Calculations on L10 TiGa (P4/mmm) with r²SCAN yield a volume of 15 Å³ per atom.
Calculations on ordered BeGeAs0.5P1.5 (C2) with r²SCAN yield a volume of 18 Å³ per atom.
With r²SCAN, we obtain for Y4PuSe5 (Immm) a volume of 24 Å³ per atom.
Calculations on ordered Hf0.5Ti0.5Ru (P4/mmm) with r²SCAN yield a volume of 16 Å³ per atom.
Calculations on zinc blende Sn0.5Ge0.5 with r²SCAN yield a volume of 29 Å³ per atom.
Calculations on α-BiTaO4 with r²SCAN yield a volume of 14 Å³ per atom. In experiments on it, the volume is 13.72 Å³/atom (diffraction).
With r²SCAN, we obtain for Zn4Se3S (R3m) a volume of 22 Å³ per atom.
Calculations on CoGa2Al6 (P-62m) with r²SCAN yield a volume of 16 Å³ per atom.
With r²SCAN, we obtain for Ba2Ti6O11N2 (Cm) a volume of 13 Å³ per atom.
With r²SCAN, we obtain for Ti2TaC2 (C2/c) a volume of 12 Å³ per atom.
With r²SCAN, we obtain for SrAl4O7 (C2/c) a volume of 13 Å³ per atom. In the lab, it shows a volume of 13.03 Å³/atom (diffraction).
With r2SCAN+rVV10, we obtain for zinc blende ZnSe (F-43m) a volume of 22 Å³ per atom. Measurements on it find a volume of 22.55 Å³/atom (diffraction).
Calculations on NbFeSb (F-43m) with r²SCAN yield a volume of 17 Å³ per atom.
Calculations on Ca2YNbO6 (P21/c) with r²SCAN yield a volume of 13 Å³ per atom.
Calculations on Mg3Ga2Se6 (C2) with r²SCAN yield a volume of 26 Å³ per atom.
Calculations on Pt2Mo-type VNi2 (Immm) with r²SCAN yield a volume of 11 Å³ per atom. When VNi2 (Immm) is measured, the volume is 11.57 Å³/atom (diffraction).
With r²SCAN, we obtain for Zn2PN3 (Cmc21) a volume of 10 Å³ per atom.
Calculations on L12 HfAl3 (Pm-3m) with r²SCAN yield a volume of 17 Å³ per atom.
With r²SCAN, we obtain for wurtzite-derived Mg2PN3 a volume of 11 Å³ per atom. Experimentally, Mg2PN3 (Cmc21) has a volume of 10.87 Å³/atom (diffraction).
Calculations on Y2Ni3B6 (Cmmm) with r²SCAN yield a volume of 10 Å³ per atom.
With r²SCAN, we obtain for Y5Si3 (P63/mcm) a volume of 25 Å³ per atom.
Calculations on V2MnSi6 (C222) with r²SCAN yield a volume of 12 Å³ per atom.
With r²SCAN, we obtain for Nb4O5 (P42/nmc) a volume of 12 Å³ per atom. In experiments on it, the volume is 11.83 Å³/atom (diffraction).
With r²SCAN, we obtain for Cr2O3 (R-3c) a volume of 10 Å³ per atom. As measured, Cr2O3 (R-3c) has a volume of 9.64 Å³/atom (298 K, diffraction).